{"compound": "orthorhombic PbSrHf2O6", "space_group": "Pmm2, no. 25", "method": "PBE", "remark": "without LO-TO splitting", "top optical phonon [cm⁻¹]": 734}
{"compound": "cubic Mg2Sn", "system": "under 2 GPa", "method": "PBE", "remark": "without LO-TO splitting", "top optical phonon [cm⁻¹]": 262, "experimental value": "Mg2Sn (antifluorite, Fm-3m) at ambient pressure: highest zone-centre phonon 221 cm⁻¹ (ceramic, 300 K, Raman spectroscopy)"}
{"compound": "MgO", "system": "+3% equibiaxial strain in (111)", "method": "PBEsol", "remark": "without LO-TO splitting", "top optical phonon [cm⁻¹]": 347, "experimental value": "unstrained MgO (rocksalt, Fm-3m): highest zone-centre phonon 396 cm⁻¹ (single crystal, 300 K, infrared spectroscopic ellipsometry)"}
{"compound": "B2 AlPd", "system": "uniaxial strain ∥ [110]: -0.8%", "method": "MEAM (force field)", "remark": "without LO-TO splitting", "top optical phonon [cm⁻¹]": 262}